Simulation summary

epsilon-InSe (space group P-6m2) / HSE06@PBE / computed band gap 0.89 eV; vs observed: band gap 1.31 eV (4 K, near-band-edge photoluminescence peak)
alpha-disodium disulfide, -2% axial strain in the [1-100] direction / PBE+D4 / CBM effective mass 0.38 m_0
InAl3B2N6 (space group Cm) / rev-vdW-DF2 / ⟨d⟩ from the In site to its 4 NNs 2.153 Å
LiAsNF (space group R3m, rhombohedral) / PBE+D3(BJ) / V/N 12.1 Å3/atom